Simulation summary

cubic PrYAl4 (F-43m, #216), +2% (001) biaxial strain / PBE (remark: doubtful: the cells may be in different spin or electronic states, so their differences needn't come from the stated change) / N(E) within ~0.2 eV of E_F: 1.706 states/eV per atom / near-E_F spin polarization: 60.92 % / largest single-site spin moment (m_max): 2.054 Bohr magnetons / total energy per atom referenced to zero strain: 6.428 meV/atom
orthorhombic Ni2InSb (Pmn21, #31) / PBEsol / N(E) within ~0.2 eV of E_F: 0.378 states/eV per atom
orthorhombic BaCd2S3 (Cmmm, #65) / PBE / N(E) within ~0.2 eV of E_F: 0.087 states/eV per atom
orthorhombic La2IrAuSi2 (Imm2, #44), -1.5% axial strain in the [100] direction / optB88-vdW / N(E) within ~0.2 eV of E_F: 0.663 states/eV per atom
hexagonal Ti3Co3Ge2Si (P-6, #174), -1% (0001) biaxial strain / revPBE / N(E) within ~0.2 eV of E_F: 0.722 states/eV per atom
Cu3PAs (P-6m2) / PW91 / N(E) within ~0.2 eV of E_F: 0.749 states/eV per atom
Pt2Si (P-62m), at 5 GPa / PBE / N(E) within ~0.2 eV of E_F: 0.212 states/eV per atom
Mg2GeHgO4 (R3m) / LAK / N(E) within ~0.2 eV of E_F: 0.161 states/eV per atom
hexagonal CuFe (P-6m2, #187), -3% (10-10) biaxial strain / r2SCAN / N(E) within ~0.2 eV of E_F: 0.564 states/eV per atom / mean Fermi velocity ⟨v_F⟩: 4.565 10⁵ m/s / near-E_F spin polarization: -48.86 % / largest single-site spin moment (m_max): 2.786 Bohr magnetons / total energy per atom referenced to zero strain: 16.99 meV/atom / average in-plane normal stress (+ tensile, − compressive): -7.076 GPa; vs measured: unstrained Fe0.5Cu0.5 (alloy, Fm-3m): ordered moment 2.35 μB (for Fe, low-temperature saturation magnetization)
hexagonal TaMoCo6 (P-6m2, #187), -1.5% (0001) biaxial strain / PBEsol / N(E) within ~0.2 eV of E_F: 0.951 states/eV per atom / total energy per atom referenced to zero strain: 9.692 meV/atom / average in-plane normal stress (+ tensile, − compressive): -9.442 GPa
tetragonal PbCuPF (P4/mmm, #123), fixed SnCuPF cell / PBEsol / N(E) within ~0.2 eV of E_F: 0.163 states/eV per atom / mean Fermi velocity ⟨v_F⟩: 11.73 10⁵ m/s
cubic Sr2RuFeO6 (Fm-3m, #225) / PBEsol / N(E) within ~0.2 eV of E_F: 0.457 states/eV per atom / near-E_F spin polarization: 30.02 % / largest single-site spin moment (m_max): 2.837 Bohr magnetons
hexagonal HfMnB (P-62m, #189) / PBE / N(E) within ~0.2 eV of E_F: 0.606 states/eV per atom / near-E_F spin polarization: -23.94 % / largest single-site spin moment (m_max): 1.569 Bohr magnetons
monoclinic Ga2Al2N3Sb (Pm, #6) / PBEsol+D3 / N(E) within ~0.2 eV of E_F: 0.096 states/eV per atom
NiSe (P42/mmc), -1.5% uniaxial strain along [001] / r²SCAN+SOC (remark: doubtful: the average over energy may be far from the value at the Fermi level itself, and can even change the other way) / N(E) within ~0.2 eV of E_F: 0.328 states/eV per atom
HfW2N3 (P-3m1), on the lattice of HfTi2N3 / vdW-DF-cx / N(E) within ~0.2 eV of E_F: 0.407 states/eV per atom
cubic zirconium monosilicide (ZrSi) (Fm-3m, #225) / SCAN / N(E) within ~0.2 eV of E_F: 0.219 states/eV per atom / mean Fermi velocity ⟨v_F⟩: 4.676 10⁵ m/s
tetragonal TiNbN2 (P4/mmm, #123), +1% axial strain in the [001] direction / LDA / N(E) within ~0.2 eV of E_F: 0.429 states/eV per atom / mean Fermi velocity ⟨v_F⟩: 8.432 10⁵ m/s / total energy per atom referenced to zero strain: 1.985 meV/atom / longitudinal stress in uniaxial tension (+) or compression (−): 6.905 GPa
trigonal Fe2Co3Ni (P3m1, #156), +1.5% (11-20) biaxial strain / LDA / N(E) within ~0.2 eV of E_F: 1.202 states/eV per atom / near-E_F spin polarization: -63.04 % / largest single-site spin moment (m_max): 2.494 Bohr magnetons
trigonal PdCo2Si6 (P-3m1, #164) / LDA / N(E) within ~0.2 eV of E_F: 0.262 states/eV per atom
tetragonal TaWCo6 (P4/mmm, #123), +0.8% (001) biaxial strain / LDA / N(E) within ~0.2 eV of E_F: 0.986 states/eV per atom
monoclinic ordered Sr0.5Ca0.5Pd2As2 (C2/m, #12), fixed SrCaNi4As4 cell / PBEsol / N(E) within ~0.2 eV of E_F: 0.332 states/eV per atom
monoclinic AgCuAl2 (Cm, #8) / PBEsol / N(E) within ~0.2 eV of E_F: 0.331 states/eV per atom / mean Fermi velocity ⟨v_F⟩: 9.456 10⁵ m/s / Drude plasma energy ħω_p averaged over directions: 8.143 eV / mean ρ_0 × λ over crystal directions: 8.443 10⁻¹⁶ Ω m²
monoclinic PtPdGeSi (P21/m, #11), +0.5% (100) biaxial strain / PBEsol / N(E) within ~0.2 eV of E_F: 0.269 states/eV per atom / total energy per atom referenced to zero strain: 0.536 meV/atom / average in-plane normal stress (+ tensile, − compressive): 1.161 GPa
GaAl3Sb4 (Pmm2) / r2SCAN / N(E) within ~0.2 eV of E_F: 0.512 states/eV per atom
MoPt5 (Cm) / PBE / N(E) within ~0.2 eV of E_F: 0.976 states/eV per atom
α-tin (Fd-3m, #227) / LAK / N(E) within ~0.2 eV of E_F: 0.035 states/eV per atom
C15 CaNi2 (Fd-3m) / PBE / N(E) within ~0.2 eV of E_F: 0.929 states/eV per atom
cubic La3Tl (Pm-3m, #221) / MS2 / N(E) within ~0.2 eV of E_F: 1.362 states/eV per atom / mean Fermi velocity ⟨v_F⟩: 2.901 10⁵ m/s
bcc iron, -1.2% axial strain in the [001] direction / PBE / N(E) within ~0.2 eV of E_F: 0.930 states/eV per atom / mean Fermi velocity ⟨v_F⟩: 4.235 10⁵ m/s / near-E_F spin polarization: 45.13 % / largest single-site spin moment (m_max): 2.132 Bohr magnetons; vs measured: unstrained Fe (bcc, Im-3m): ordered moment 2.22 μB (for Fe, polarised neutron diffraction)
NbPdSi2 (P21/m), at 6 GPa / WC / N(E) within ~0.2 eV of E_F: 0.390 states/eV per atom
hexagonal zinc (Zn) (P6/mmm, #191) / RPBE / N(E) within ~0.2 eV of E_F: 0.319 states/eV per atom / mean Fermi velocity ⟨v_F⟩: 12.82 10⁵ m/s